First-principles data

According to MACE-MPA-0 (machine-learned potential), PdNi7 (space group P2/m) has an incompressibility of 208 GPa. According to HSE06@PBE, orthorhombic Tl$_2$ClI (space group Amm2) ((001) in-plane biaxial strain of -0.8%) has a calculated direct band gap of 2.085 eV. According to PBEsol, VGaC₂ (space group P3m1) (+4.5% strain along [0001], no Poisson relaxation) (remark: doubtful) has an electronic density of states near the Fermi level (within about 0.2 eV) of 0.268 states/eV per atom and a ΔE vs. the undeformed cell of 7.235 meV per atom. At the Tersoff (force field) level, GeSi6 (space group R3m) (+1% biaxial strain in the (0001) plane) shows a volume of 20.7 Å3/atom. At the PBE level, SnSi5C6 (space group R3) (remark: doubtful: it includes the strain energy of another functional's geometry) shows a formation energy of -0.02 eV per atom. According to HSE06@PBE, CuPt-type GaInP$_2$ has a calculated direct band gap of 1.212 eV. Experiment gives GaInP2 (R3m) a band gap of 1.8 eV (CuPt-ordered, 298 K, approximate, spontaneously ordered sample). At the PBE+D3(BJ) level, monoclinic CrMoO$_6$ (space group Pm) shows a modulus of rigidity (Hill average) of 9.27 GPa, a VRH-averaged elastic modulus E of 24.44 GPa and a Hill-averaged Poisson ratio of 0.318. At the LDA level, a sheet of FeBi2Se4 (+1.5% biaxial strain in its plane) shows a spin polarization near E$_F$ of -65.97 %, a largest local spin magnetic moment μ$_{spin}$ of 3.153 Bohr magnetons, a ΔE vs. the undeformed cell of 3.115 meV per atom and an average in-plane stress (tensile positive) of 1.717 N/m. At the PBE level, tetragonal Fe$_2$GdSb$_2$ (space group I4/mmm) shows a crystal density of 8.055 g/cm3, an average distance from each atom to its closest neighbor of 2.754 Å, a cell length a of 3.922 Å, a lattice constant c of 13.74 Å and a Gd-site bond length averaged over the 8 nearest neighbours of 3.242 Å. According to HSE06, matlockite-type YOCl has a calculated band gap E$_g$ of 6.53 eV. According to PBEsol, rhombohedral ScGaN$_2$ (space group R$\bar{3}$m) (remark: without LO-TO splitting) has a highest Γ-point phonon frequency of 637 cm⁻¹. At the r2SCAN level, Al3AsP2 (space group P3m1) shows a calculated band gap E$_g$ of 1.69 eV. At the revPBE level, monoclinic VTa$_2$MoO$_8$ (space group Cm) shows an electronic density of states near the Fermi level (within about 0.4 eV) of 0.288 states/eV per atom, a spin polarization near E$_F$ of -1.57 % and a largest local spin magnetic moment μ$_{spin}$ of 2.000 Bohr magnetons. At the PBE level, rhombohedral NbTa$_4$C$_5$ (space group R$\bar{3}$m) ((0001) in-plane biaxial strain of -0.5%) shows a cell length a of 3.152 Å, a lattice constant c of 38.94 Å, a crystal density of 13.04 g/cm3, an average distance from each atom to its closest neighbor of 2.231 Å, a shortest center-to-vertex distance in the C coordination polyhedron of 2.224 Å and a longest C bond length in the first coordination shell of 2.244 Å. At the PBEsol level, orthorhombic TiMgGeO$_5$ (space group Amm2) ((010) biaxial strain, ε$_∥$ = +2.4%, ε$_⊥$ = 0) (remark: doubtful) shows a hole eff. mass (directional harmonic avg.) of 2.297 m0. At the PBEsol level, AlWN2 (space group P-6m2) (on the lattice of VWN2) shows an electronic density of states near the Fermi level (within about 0.4 eV) of 0.335 states/eV per atom. At the PBE level, Heusler MnCo$_2$Ti (space group Fm$\bar{3}$m) shows a formation energy of -0.30 eV per atom. According to HSE06@PBE, trigonal AlGa$_2$N$_3$ (space group P3m1) has a calculated direct band gap of 3.906 eV. Experiment gives AlGa2N3 (alloy, P63mc) a band gap of 4.09 eV (film, photoluminescence peak). According to GW (G₀W₀@PBE), hexagonal GeSiC$_2$ (space group P6$_3$mc) has a calculated direct band gap of 4.469 eV. At the PBEsol level, CuRh2O4 (space group Fd-3m) (+0.5% biaxial strain in the (001) plane) (remark: doubtful) shows an electronic density of states near the Fermi level (within about 0.4 eV) of 0.651 states/eV per atom and a spin polarization near E$_F$ of -25.52 %. According to rev-vdW-DF2, GeS (space group Cmcm) has a formation energy of -0.36 eV per atom. Measurements on GeS (Pnma) find a formation enthalpy of -69 kJ/mol (298 K). According to PBE, tetragonal SiGa (space group I$\bar{4}$m2) has an electronic density of states near the Fermi level (within about 0.2 eV) of 0.450 states/eV per atom and a ⟨v$_F$⟩ of 11.30 10⁵ m/s. At the PET-MAD-S 1.6+D3(BJ) (machine-learned potential) level, rhombohedral BaSiN$_2$ (space group R3m) shows a formation energy of -0.46 eV per atom. According to LDA, trigonal CuNiAl (space group P3m1) has an electronic density of states near the Fermi level (within about 0.2 eV) of 0.528 states/eV per atom. According to SCAN, orthorhombic CaCO$_3$ (space group Pnma) has an electron effective mass of 1.30 m0. At the SevenNet-l3i5+D3(BJ) (machine-learned potential) level, tetragonal H$_2$O (space group I4$_1$/amd) shows a volume of 6.1 Å3/atom. Measurements on H2O (I41/amd) find a volume of 6.20 Å³/atom (diffraction). At the HSE06@PBE level, demicheleite-(Br) (BiSBr) (space group Pnma) ((100) in-plane biaxial strain of -3%) shows a calculated band gap E$_g$ of 2.48 eV. In the lab, unstrained BiSBr (Pnma) shows a band gap of 1.95 eV (experimental value quoted from Springer Materials). According to PBE+D3(BJ), an isolated sheet of CuSr$_2$O$_2$I$_2$ (-1% in-plane biaxial strain) has a ΔE vs. the undeformed cell of 2.040 meV per atom and an average in-plane stress (tensile positive) of -1.444 N/m. At the PBEsol level, ScGaAl2N4 (space group P-42m) (+1.6% biaxial strain in the (001) plane, other dimensions held) shows a lowest ω$_{opt}$(Γ) (< 0 if imaginary) of 204.5 cm⁻¹ and an average high-frequency dielectric constant of 5.774. According to RPBE, C14 Laves phase Fe$_2$Nb has an electronic density of states near the Fermi level (within about 0.4 eV) of 1.308 states/eV per atom, a spin polarization near E$_F$ of -5.28 % and a largest local spin magnetic moment μ$_{spin}$ of 1.574 Bohr magnetons. At the HSE06 level, a sheet of ZnGeI4 shows an EA of 3.60 eV. At the PBE+D3(BJ) level, tetragonal GePbCSn (space group P$\bar{4}$m2) ((001) in-plane biaxial strain of -0.8%) (remark: doubtful) shows an electronic density of states near the Fermi level (within about 0.2 eV) of 0.217 states/eV per atom and a ΔE vs. the undeformed cell of 0.795 meV per atom.